PET-OMAD-S (machine-learned potential) predicts that Zr₂V₂C₃ in C2/m has a bulk elastic modulus of 190 GPa.
MS2 predicts that half-Heusler TiPtGe in F-43m (+2.4% biaxial strain in the (110) plane) has a calculated Eg of 0.88 eV.
BEEF-vdW predicts that Y₂ZnIn in Fm3̄m has a calculated Eg of 0.00 eV.
PBEsol gives Ti₃CoS₆ in R3 (R3 order with 45% unlike pairs) a magnetic moment per atom of 0.15 μ_B/atom. When Ti3CoS6 (phase not stated) is measured, the saturation moment per atom is 0.05 μB (saturation moment, per intercalated metal atom).
HSE06 gives YP in Cmcm a density of states within about 0.2 eV of the Fermi energy of 0.034 states/eV per atom.
HSE06 predicts that Cu₂CdSnS₄ in Pmm2 (on the lattice of Cu2CdSnSe4) has a calculated Eg of 0.31 eV. As measured, unstrained Cu2CdSnS4 (I-42m) has a band gap of 1.38 eV.
SevenNet-l3i5 (machine-learned potential) predicts that ordered Zn₀.₆Hg₀.₄Se in R3m has an atomic volume of 26.4 Å^3/atom.
SCAN gives YCuS₂ in C2/m (remark: doubtful: it includes the strain energy of another functional's geometry) a formation enthalpy of -1.62 eV/atom.
r²SCAN gives Ni₂CuAl₅ in Imm2 a volumetric mass density of 5.001 g cm⁻³, a mean distance to the closest neighbouring atom of 2.578 angstrom, a cell length a of 3.645 angstrom, a length of lattice vector b of 3.739 angstrom, a unit-cell parameter c of 15.39 angstrom and an average distance from the Cu site to its 12 nearest neighbors of 2.665 angstrom.
LDA predicts that Mg₆S₂Se₃Te in Pm has a hole effective mass mh* harmonically averaged over directions of 0.596 mₑ.
HSE06 gives MgLa₂FeO₆ in C2/m (at 6 GPa) a largest on-site spin moment of 1.929 Bohr magnetons.
rev-vdW-DF2 predicts that PbHgS₂ in P3m1 has a calculated min. direct gap of 0.744 eV.